DFT results

Task: estimate the r²SCAN result for TaPtSi [Pnma].
Answer: elastic Debye temperature 317.7 K
In experiments on it, the Debye temperature is 318 K (polycrystal, calorimetric, low-temperature specific heat).

Q: What does PBEsol give for monoclinic Ti₃N₂O [C2/m]?
A: The elastic Debye temperature is 834.9 K.